With r2SCAN+rVV10, we obtain for CdTe2 (cadmium telluride) (space group Pnnm) a density of 6.40 g/cm³, an energy above competing phases of 85 meV/atom and a cohesive energy of 2.35 eV/atom.
With derived from AMSET without the carriers' screening of phonons (r2SCAN's bands fitted to HSE06's, with spin-orbit coupling), and from the phonons' Boltzmann equation (r2SCAN+rVV10), we obtain for MgSb2I2 (space group P-3m1) (temperature: 300) a peak figure of merit with holes at 600 K for the lattice scaled from 300 K of 0.21.
Calculations on LaScPd2BiSb (space group P-4m2) (temperature: 300, bands: hse06, doping: 20) with Boltzmann transport at a constant relaxation time (r2SCAN's bands fitted to HSE06's, with spin-orbit coupling) yield a Seebeck coefficient with 10²⁰ holes per cm³ at 300 K from the bands alone of 64 μV/K, a conductivity mass with 10²⁰ holes per cm³ at 300 K of 0.34 mₑ, a complexity factor with 10²⁰ holes per cm³ at 300 K of 1.7, a peak power factor with holes at 300 K for 10 fs of 3.6 μW/(cm K²), a peak power factor with holes at 300 K for 10 fs along the best axis of 3.7 μW/(cm K²) and a ratio of the best axis's peak power factor with holes at 300 K to the worst axis's at that doping of 1.0.
With r²SCAN, we obtain for orthorhombic MgSiN2 (space group Pna21) a bulk modulus of 186 GPa. Experimentally, it has a bulk modulus of 184 GPa (powder).
With r²SCAN, we obtain for the (100) facet of Be4GeSi (space group Cmmm) (remark: perhaps lowered by a distortion) a surface energy of 0.49 J/m2.
With PBEsol, we obtain for the (111) facet of intermetallic Li2Au (space group Fm-3m) a surface energy of 0.44 J/m2.
Calculations on SrCaSn2O6 (strontium calcium tin oxide) (space group R-3) with r²SCAN yield a shear modulus of 54 GPa and a Young's modulus of 143 GPa.
With r²SCAN, we obtain for LaAgOTe (space group R-3m) a density of 6.97 g/cm³, an energy above competing phases of 126 meV/atom and a cohesive energy of 4.96 eV/atom.
Calculations on CoNiSi4 (space group R-3m) (pair: Co Ni) with a learned potential, in random cells that it relaxed and DFT didn't yield an ordering energy by a learned potential, in cells that it relaxed and DFT didn't of -1 meV per atom.
Calculations on Sc2RuSi (scandium ruthenium silicide) (space group Fm-3m) with r²SCAN yield a volume of 16.8 Å³/atom.
With r2SCAN+rVV10, we obtain for Ba2CaBi2 (space group I-42d) a net magnetic moment of 0.00 μB/atom.
With r²SCAN, we obtain for RbHgZnF6 (rubidium mercury zinc fluoride) (space group F-43m) (remark: the magnetic order is undecided) a largest atomic moment of 0.06 μB, a magnetisation of 0.02 T, a size of the spin polarisation at Fermi level of 1 % and a lead of parallel spins over the best other order of 2 meV per magnetic atom.
With r²SCAN, we obtain for KInAs4 (space group Fdd2) a formation energy of -0.28 eV/atom.
Calculations on ZnBeTe2 (zinc beryllium telluride) (space group R3m) (temperature: 300) with Boltzmann equation in r2SCAN+rVV10 yield a mean lattice thermal conductivity in r2SCAN with dispersion forces at 300 K of 22.2 W/(m K), a lattice thermal conductivity in its worst direction at 300 K by the Boltzmann equation in r2SCAN of 19.69 W/(m K), a ratio of the best direction's lattice thermal conductivity to the worst's at 300 K by the Boltzmann equation in r2SCAN of 1.19, a mean width of the phonons, as a share of their frequency, at 300 K by the Boltzmann equation in r2SCAN of 0.65 % and a share of the lattice thermal conductivity that is tunnelling between modes at 300 K by the Boltzmann equation in r2SCAN of 0.28 %.
With HSE06+D3, we obtain for BiCuS2 (space group Pnma) a theoretical least direct gap of 1.67 eV, a density of 6.69 g/cm³ and an energy above competing phases of 6 meV/atom. In experiments on it, the band gap is 1.65 eV and the density is 6.38 g/cm³ (emplectite).
With Boltzmann equation in r2SCAN, we obtain for Tl2Ba2Mg11Sb2F34 (space group P-1) (temperature: 300) a mean lattice thermal conductivity at 300 K by the Boltzmann equation in r2SCAN of 1.32 W/(m K), a lattice thermal conductivity in its worst direction at 300 K by the Boltzmann equation in r2SCAN of 1.17 W/(m K), a ratio of the best direction's lattice thermal conductivity to the worst's at 300 K by the Boltzmann equation in r2SCAN of 1.22, a mean width of the phonons, as a share of their frequency, in r2SCAN at 300 K of 4.0 % and a share of the lattice thermal conductivity that is tunnelling between modes at 300 K by the Boltzmann equation in r2SCAN of 54.88 %.
Calculations on Sc4N3 (scandium nitride) (space group R-3m) with r²SCAN yield a formation energy of -1.88 eV/atom.
Calculations on the (111) facet of PbBi12O20 (lead bismuth oxide) (space group I23) with r²SCAN (remark: may be polar) yield a surface energy of 0.58 J/m2.
With r²SCAN, we obtain for Ti6Sb2N (space group P-3m1) a volume of 16.0 Å³/atom.
Calculations on Nd3Th4N7 (space group R3) with PBEsol yield a bulk modulus of 172 GPa.
With G₀W₀@r2SCAN (with r2SCAN's spin-orbit coupling added), we obtain for ThZr3O8 (thorium zirconium oxide) (space group P-42m) a theoretical least direct gap by G0W0 with spin-orbit coupling of 5.52 eV and a theoretical excess of the least direct gap over the band gap by G0W0 with spin-orbit coupling of 0.08 eV.
With r²SCAN, we obtain for MgHg3As16 (magnesium mercury arsenide) (space group P-1) a net magnetic moment of 0.00 μB/atom.
Calculations on H-type La2Si2O7 with r2SCAN0 yield an electronic permittivity of 3.19, a lowest optical vibration at Γ of 52 cm⁻¹ and a highest vibration at Γ, with the longitudinal shift of 1090 cm⁻¹.
With r²SCAN, we obtain for the (100) surface of Sc2CdZn (space group Fm-3m) a surface energy of 1.48 J/m2.
With Boltzmann equation in r2SCAN, with Li's mass set to 63.5, we obtain for Li3TaTe4 (space group I-42m) (temperature: 300, mass of: Li, mass: 63.5) a share of the lattice thermal conductivity that is tunnelling between modes at 300 K by the Boltzmann equation in r2SCAN, with one element's mass changed of 10.61 %, a share of the heat-carrying phonons' scattering that is by four-phonon collisions at 300 K by the Boltzmann equation in r2SCAN, with one element's mass changed of 34.2 %, a free path beyond which half of the heat is carried at 300 K by the Boltzmann equation in r2SCAN, with one element's mass changed of 20.8 nm, a lattice thermal conductivity along a at 300 K by the Boltzmann equation in r2SCAN, with one element's mass changed of 0.80 W/(m K), a lattice thermal conductivity along b at 300 K by the Boltzmann equation in r2SCAN, with one element's mass changed of 0.80 W/(m K) and a lattice thermal conductivity along c at 300 K by the Boltzmann equation in r2SCAN, with one element's mass changed of 0.68 W/(m K).
With HSE06, we obtain for intermetallic Fe2VAl (space group I-4m2) a theoretical band gap of 0.00 eV.
Calculations on BOF (space group Pca21) with r²SCAN yield a volume of 9.6 Å³/atom.
Calculations on NaAgZn4Sc2O8 (space group P63/mmc) with r²SCAN yield a shear modulus of 46 GPa and a Young's modulus of 123 GPa.
Calculations on ZnGeN2 (space group I-42d) with r²SCAN yield a formation energy of -0.33 eV/atom.
Calculations on Cs2MoO3 (cesium molybdenum oxide) (space group Cmcm) with r2SCAN+U yield a volume of 20.5 Å³/atom.
Calculations on Sr3Co(CN)3 (space group P63/m) with r²SCAN yield a net magnetic moment of 0.00 μB/atom.
Calculations on La2Ge (lanthanum germanide) (space group I4/mmm) (compare: elements) with RPBE yield a volume in RPBE of 31.45 Å³ per atom, a formation energy in RPBE of -0.604 eV per atom and a largest moment on an atom in RPBE of 0.09 μB.